Simulation summary

crystal & symmetry & system & method & result & measured \\
\hline
Mg$_{2}$HfGeSe$_{6}$ & R3 & - & DFT-PBEsol & DOS within ~0.2 eV of E$_{F}$ 0.133 states/eV per atom; arithmetic mean of the Voigt and Reuss shear moduli 20.65 GPa; VRH-averaged elastic modulus E 55.72 GPa; elastic constant C$_{11}$ 94.98 GPa; elastic constant C$_{12}$ 58.22 GPa; elastic constant C$_{13}$ 41.06 GPa & - \\
Sn$_{4}$Te$_{5}$ & I4/m & - & DFT-r2SCAN & DOS within ~0.2 eV of E$_{F}$ 0.587 states/eV per atom; arithmetic mean of the Voigt and Reuss shear moduli 14.01 GPa; VRH-averaged elastic modulus E 37.12 GPa; elastic constant C$_{11}$ 62.01 GPa; elastic constant C$_{12}$ 16.66 GPa; elastic constant C$_{13}$ 21.29 GPa & - \\
Y$_{2}$N & R$\bar{3}$m & in the unit cell of In$_{2}$N & r2SCAN-L & DOS within ~0.2 eV of E$_{F}$ 0.874 states/eV per atom & - \\
RhP & Cmcm & - & DFT-PBEsol & DOS within ~0.2 eV of E$_{F}$ 0.565 states/eV per atom; ⟨v$_{F}$⟩ 3.757 10⁵ m/s; polarization-averaged intraband plasma energy 4.264 eV; product of resistivity and electron mean free path, averaged over directions 13.42 10⁻¹⁶ Ω m² & - \\
CdGeP$_{2}$ & P$\bar{4}$m2 & in the unit cell of ZnGeP$_{2}$ & vdW-DF-cx & DOS within ~0.2 eV of E$_{F}$ 0.035 states/eV per atom & - \\
TaTi$_{3}$C$_{2}$N$_{2}$ & P4/mmm & - & MN15-L & DOS within ~0.2 eV of E$_{F}$ 0.319 states/eV per atom & - \\
AlB2-type CrB$_{2}$ & P6/mmm & [1$\bar{1}$00]–[11$\bar{2}$0] shear strain: +1.5% & MS-B86bl & DOS within ~0.2 eV of E$_{F}$ 0.441 states/eV per atom; ⟨v$_{F}$⟩ 3.284 10⁵ m/s; spin polarization P close to the Fermi level 60.73 %; highest spin magnetic moment among all atomic sites 1.996 μ_B; ΔE vs. the undeformed cell 1.267 meV per atom; τ$_{shear}$ 3.345 GPa & unstrained CrB2 (hexagonal C32 (AlB2-type), P6/mmm): ordered moment = 0.5 μB (single crystal, for Cr, neutron scattering) \\
ZrIr2Li & P4/mmm & on the lattice of ZrIr2Zn & LAK & DOS within ~0.2 eV of E$_{F}$ 0.606 states/eV per atom & - \\
B5P3NSb & R3m & - & AM05 & DOS within ~0.2 eV of E$_{F}$ 0.078 states/eV per atom & - \\
Pb$_{4}$Te$_{4}$SeS & P2/m & - & LDA (VWN) & DOS within ~0.2 eV of E$_{F}$ 0.615 states/eV per atom & - \\
CaYS$_{2}$ & P4/mmm & - & DFT-PBEsol & DOS within ~0.2 eV of E$_{F}$ 0.266 states/eV per atom; ⟨v$_{F}$⟩ 8.396 10⁵ m/s; arithmetic mean of the Voigt and Reuss shear moduli 53.93 GPa; VRH-averaged elastic modulus E 133.0 GPa; elastic constant C$_{11}$ 149.6 GPa; elastic constant C$_{12}$ 79.21 GPa & - \\
NiAg$_{2}$Cu$_{3}$ & P2/m & - & DFT-PBEsol & DOS within ~0.2 eV of E$_{F}$ 0.427 states/eV per atom; arithmetic mean of the Voigt and Reuss shear moduli 46.80 GPa; VRH-averaged elastic modulus E 127.5 GPa; VRH Poisson's ratio 0.362; longitudinal wave speed c$_{L}$ in a polycrystal 4.673 km s⁻¹; speed of sound (shear waves, polycrystal) 2.171 km s⁻¹ & - \\